hybrid DFT (HSE06) predicts that Cu(Ge) (5-fold site) in Ca2Ir4InGe3 (space group C222) (1 in 9) (remark: doubtful: the cells may differ in a second way, such as a distortion that only some of them made, so their differences needn't come from the stated change) has a mean density of states in a window of roughly ±0.4 eV centred on EF of 0.298 states/eV per atom.
DFT (LDA) gives WZnAl2 (space group I-4m2) a mean density of states in a window of roughly ±0.2 eV centred on EF of 0.145 states/eV per atom.
r²SCAN+D3(BJ)-ATM predicts that the (100) AlBiO4 surface (space group Cmmm) (13.0 Å film) has a surface energy of 1.85 J m-2.
WC predicts that La(Ca) in Ca2TeF2 (space group I4/mmm) (1 in 10) has a substitution energy of 1.17 eV.
BEEF-vdW predicts that Zr(Ti) (6-fold site) in Ti10CuSb5 (space group C2) (1 in 20) has a mean density of states in a window of roughly ±0.4 eV centred on EF of 0.989 states/eV per atom.
hybrid DFT (HSE06) predicts that TiSi2NbC4 (space group P3m1) has a mean density of states in a window of roughly ±0.4 eV centred on EF of 0.212 states/eV per atom.
DFT (r2SCAN) gives Ga(Si) in ScSi (space group Pnma) (1 in 16) a cell parameter a of 7.407 Å, a b-axis lattice constant of 3.678 Å, a unit-cell parameter c of 5.350 Å, a mean dopant–neighbour distance over the 2 closest atoms of 2.451 Å and a ΔV_atom/V_atom of 0.626 %.
DFT (PBEsol) predicts that Rb3Li3Zn2CdS6 (space group F222) has a V/N of 21.7 Å3/atom.
DFT (r2SCAN) predicts that Pt6In8Si (space group R-3) has a V/N of 19.5 Å3/atom.
DFT (r2SCAN) gives ordered TiSi0.5Ge1.5 (space group Pm) a bulk modulus of 120 GPa.
hybrid DFT (HSE06) predicts that the (010) Y6CoBr10 surface (space group P-1) (8.0 Å film) has a mean nearest-neighbour (NN) spacing of 2.761 Å, a distance between the top and bottom atomic planes of the slab of 7.428 Å and a closest atom–atom distance of 2.463 Å.
hybrid DFT (HSE06) predicts that Sc4Pt2AuAg (space group R-3m) has a mean density of states in a window of roughly ±0.4 eV centred on EF of 0.499 states/eV per atom.
When Ti0.8Mo0.2 (alloy, bcc (β), Im-3m) is measured, the Debye temperature is 305 K (calorimetric, low-temperature specific heat). EAM (force field) gives Ti4Mo (space group P21/m) (remark: doubtful: it relaxed to a cell whose proportions differ from the given one's by over 8%) a shear modulus (VRH average) of 47.31 GPa, a Young's modulus (Voigt–Reuss–Hill average) of 126.4 GPa, a VRH Poisson's ratio of 0.336, an isotropic aggregate VP of 5.891 km/s, an isotropic aggregate VS of 2.927 km/s and a Debye temperature from elastic constants of 378.2 K.
HSEsol predicts that the (10-10) RbFeMo2O8 surface (space group P-3) (4.9 Å film) (remark: not the ground state) has an ionisation energy of 8.74 eV.
hybrid DFT (HSE06) predicts that neutral Co(Zr) in Zr2Co2Au (space group P4/mbm) (30-atom cell, from the pure elements) (remark: doubtful: it includes the strain energy of another functional's geometry) has a formation enthalpy of -5.46 eV.
DFT (PBEsol) predicts that Mn3FeB3C (space group Pm) has a V/N of 7.8 Å3/atom.
DFT (r2SCAN) predicts that Ag(Pt) in PtAu2Cu4 (space group I4/mmm) (1 in 4) has a cell parameter a of 5.475 Å, a unit-cell parameter c of 7.127 Å, a mean dopant–neighbour distance over the 12 closest atoms of 2.686 Å and a ΔV_atom/V_atom of 0.517 %.
DFT (LDA) predicts that the (110) MgRhSb surface (space group F-43m) (13.1 Å film) has a vacuum work function of 4.41 eV.
optB86b-vdW gives a neutral Hf vacancy in Hf2GeAs3 (space group P-4m2) (24-atom cell) (remark: doubtful: the average over energy may be far from the value at the Fermi level itself, and can even change the other way) a mean density of states in a window of roughly ±0.4 eV centred on EF of 0.382 states/eV per atom.
HSE06+D3 gives a two-dimensional crystal of Te2As2Se (space group R-3m) (1 layer) a mean nearest-neighbour (NN) spacing of 2.779 Å, a thickness t measured between outermost atomic centres of 6.548 Å and a cell parameter a of 3.916 Å.
SCAN+rVV10 gives the (0001) surface of Au6GeBi2 (space group P-3m1) (11.6 Å film) a theoretical energy band gap of 0.00 eV.
DFT (r2SCAN) gives the (11-20) Sr2P surface (space group R-3m) (11.1 Å film) a mean nearest-neighbour (NN) spacing of 2.925 Å, a distance between the top and bottom atomic planes of the slab of 8.803 Å and a closest atom–atom distance of 2.846 Å.
r²SCAN+rVV10 gives P(Pt) in PtTe (space group R-3m) (1 in 14) a mean density of states in a window of roughly ±0.4 eV centred on EF of 0.461 states/eV per atom.
Experimentally, bulk PbSbO2I (alloy, I4/mmm) has a band gap of 2.48 eV (UV/Vis diffuse reflectance). hybrid DFT (HSE06) predicts that the (100) PbSbO2I surface (space group Cmcm) (5.7 Å film) has a theoretical energy band gap of 2.43 eV.